When vacancy-ordered double perovskite cesium hexachloroplatinate(IV) is calculated with SCAN, the electron band mass is 0.86 m0.
We ran DFT-PBEsol on Ni4HfZrSi4 (Cmmm) (-1% [010] uniaxial strain) and found that its distance from zirconium to the furthest atom in its first coordination sphere is 3.027 Å and its mean transverse normal strain is 0.403 %.
We ran PBE+D3(BJ) on red copper oxide (Pn-3m) and found that its atomic volume is 13.1 A^3/atom. As measured, it has a volume of 12.96 Å³/atom (diffraction).
When cubic CsPbF3 (Pm-3m) (+1% uniaxial strain along [001]) is calculated with DFT-PBEsol, the elastic strain energy is 0.387 meV per atom and the uniaxial tensile stress (negative in compression) is 0.819 GPa.
When a sheet of PbSe is calculated with DFT-PBEsol, the calculated Eg is 1.15 eV.
We ran DFT (LDA) on pyrochroite MnH2O2 (remark: not the ground state) and found that its elastic stiffness constant C33 is 91.22 GPa, its elastic stiffness constant C44 is 28.28 GPa, its largest on-site spin moment is 4.809 Bohr magnetons and its Poisson's ratio (Hill) is 0.285. In the lab, MnH2O2 (P-3m1) shows an ordered moment of 4.9 μB (trigonal, for Mn, 4.2 K).
We ran PBE+U on TlFeTiO4 (Pnma) and found that its unit-cell edge length a is 9.689 Å, its lattice parameter b is 2.982 Å and its cell length c is 12.80 Å.
When Mn2AlAs3 (P-6m2) (under 3 GPa) is calculated with DFT-r2SCAN, the DOS within ~0.2 eV of EF is 0.363 states/eV per atom, the spin polarization near the Fermi level is 21.72 % and the largest on-site spin moment is 3.388 Bohr magnetons.
We ran DFT-PBEsol on KLaWO4 (I4mm) and found that its calculated Eg is 0.00 eV.
When Mg2Cd2SeTe3 (Fmm2) is calculated with DFT-PBEsol, the atomic volume is 32.0 A^3/atom.
When Pt3PdGe2Si2 (Pm) is calculated with PET-MAD-S 1.6 (machine-learned potential), the formation energy from the elements is -0.55 eV per atom.
When FeB-type titanium monosilicide (+2.4% isotropic strain within the (100) plane) is calculated with PET-OMAD-S (machine-learned potential), the elastic strain energy is 14.58 meV per atom and the average in-plane stress (σxx + σyy)/2 (tensile > 0) is 6.456 GPa.
We ran PET-OMat-S (machine-learned potential) on KB2C6 (Amm2) and found that its lowest optical phonon frequency at Γ (imaginary shown as negative) is -67.79 1/cm.
When ZrTi3N4 (C2/m) (+1% biaxial strain in the (010) plane) is calculated with GFN1-xTB (tight binding), the elastic strain energy is 2.690 meV per atom and the average in-plane stress (σxx + σyy)/2 (tensile > 0) is 4.311 GPa.
We ran PBE0@PBE on Li2ZrF6 (P-31m) (-0.5% biaxial strain in the (0001) plane) and found that its calculated lowest direct band-gap energy E_dir is 10.45 eV.
We ran DFT-PBEsol on Sc4AlGaN6 (C2/m) (+2.4% biaxial strain in the (001) plane) and found that its directionally averaged hole effective mass (harmonic mean) is 0.435 m0, its elastic strain energy is 18.04 meV per atom and its average in-plane stress (σxx + σyy)/2 (tensile > 0) is 11.06 GPa.
When gallium monoarsenide (P63/mmc) is calculated with PBE+D3(BJ), the atomic volume is 19.0 A^3/atom. Measurements on GaAs (F-43m) find a volume of 22.59 Å³/atom (diffraction).
When cesium hexachlorotungstate(IV) (Fm-3m) (lattice fixed to that of Rb2WCl6) is calculated with DFT-PBE, the bulk modulus B0 is 16 GPa.
When Sr2Cu3O4Br2 (I4/mmm) (+1% [001] uniaxial strain) is calculated with DFT-PBEsol, the mean transverse normal strain is -0.093 %.
We ran SCAN on CrRuAs2 (Pmc21) (remark: doubtful: it includes the strain energy of another functional's geometry) and found that its formation energy from the elements is -0.37 eV per atom.
We ran DFT (LDA) on α-molybdenum(IV) telluride (+1.2% [1-100] uniaxial strain) (remark: doubtful) and found that its electron band mass is 0.45 m0.
We ran PBE+U on Eu2ZnP2 (Cmc21) and found that its formation energy from the elements is -0.97 eV per atom.
We ran DFT-PBE on Ba2SrTi3O9 (Pmm2) and found that its unit-cell edge length a is 3.964 Å, its lattice parameter b is 11.89 Å, its cell length c is 4.135 Å, its density ρ is 5.536 g/cm^3 and its average nearest-neighbor distance ⟨dNN⟩ is 2.075 Å.
We ran DFT-PBEsol on AuCuI2 (R3m) and found that its shear modulus (VRH average) is 9.37 GPa, its VRH-averaged elastic modulus E is 26.28 GPa, its elastic stiffness constant C11 is 54.96 GPa, its elastic stiffness constant C12 is 35.49 GPa and its elastic stiffness constant C13 is 38.42 GPa.